DFT results

formula, space group, system, measured, functional, result
Ag1 Cd1 K1 S2, P2/c, -, -, PBEsol, mean electron effective mass 0.50 m_e
Cs2 Hg1 Se2, C2/m, -, "Cs2 Hg1 Se2 (Pbam): optical gap = 3.0 eV (at an unstated temperature, by diffuse reflectance, on a powder)", HSE06, calculated band gap 2.52 eV
Hf1 Mn1 Te4, P-3m1, -, -, HSE06, largest spin moment on one atom 3.967 μB
C2 N3 Ti5, Immm, "+3% biaxial strain in the (001) plane, other dimensions held", -, PBEsol, calculated band gap 0.00 eV
ordered Mg0.5Cd0.5S, P3m1, -, -, r2SCAN, calculated band gap 2.49 eV
Cu3 Ti4, I4/mmm, -, -, GAM, volume 15.2 Å³/atom
C1 Sc6, P-31m, -, -, PET-OMAD-S (machine-learned potential), shear modulus (Hill average) 26.59 GPa; Young's modulus (Hill average) 67.91 GPa; elastic constant C11 99.22 GPa; elastic constant C12 30.85 GPa; elastic constant C13 23.71 GPa; elastic constant C33 101.5 GPa
ordered SrTe0.5Se0.5, P4/mmm, -, -, GW (G₀W₀@HSE06), calculated band gap 2.10 eV